Computed values

In experiments on HfRu (Pm-3m), the volume is 16.90 Å³/atom (diffraction). CsCl-type HfRu was studied in MACE-MPA-0 (a learned potential that was trained on PBE), at its own relaxed structure and not DFT's, where its volume equals 17 Å³ per atom.

As measured, CoF2 (P42/mnm) has a formation enthalpy of -692 kJ/mol, or -2.391 eV/atom (single crystal, 298 K). Within RPBE, rutile CoF<sub>2</sub> is found to have a formation energy of -1.7 eV per atom.

Experiment gives CuO (C2/c) a volume of 10.13 Å³/atom (diffraction). Within PBE+D3, monoclinic CuO (space group C2/c) is found to have a volume of 11 Å³ per atom.

Within AM05, lanthanum palladium arsenide (LaPd<sub>2</sub>As<sub>2</sub>) (space group I4/mmm, tetragonal) is found to have a volume of 19 Å³ per atom.

As measured, EuZn2P2 (P-3m1) has a saturation moment per atom of 1.4 μB (trigonal anti-La2O3 (CaAl2Si2) type, single crystal, in a saturating field, magnetisation versus field). europium zinc phosphide (EuZn<sub>2</sub>P<sub>2</sub>) (space group P-3m1, trigonal) was studied in PBE0, where its net magnetic moment equals 1.4 μB per atom.

Within r2SCAN, spinel MnFe<sub>2</sub>O<sub>4</sub> (space group Fd-3m, cubic) is found to have a cohesive energy of 5.21 eV per atom.

Within PBE0, In(OH)<sub>3</sub> (space group R-3, rhombohedral) is found to have a lattice constant a of 11.332 Å and a lattice constant c of 6.870 Å.

As measured, MgB2 (P6/mmm) has a shear modulus of 115.6 GPa (polycrystal, 295 K, resonant ultrasound spectroscopy), a Young's modulus of 273.5 GPa (ceramic, resonant ultrasound spectroscopy) and a Poisson's ratio of 0.183 (ceramic, resonant ultrasound spectroscopy). hexagonal MgB<sub>2</sub> was studied in BEEF-vdW, where its isotropic shear modulus equals 121 GPa, its isotropic Young's modulus equals 286 GPa, its isotropic Poisson's ratio equals 0.182, its elastic constant C11 equals 427 GPa, its elastic constant C12 equals 58.1 GPa and its elastic constant C13 equals 37.0 GPa.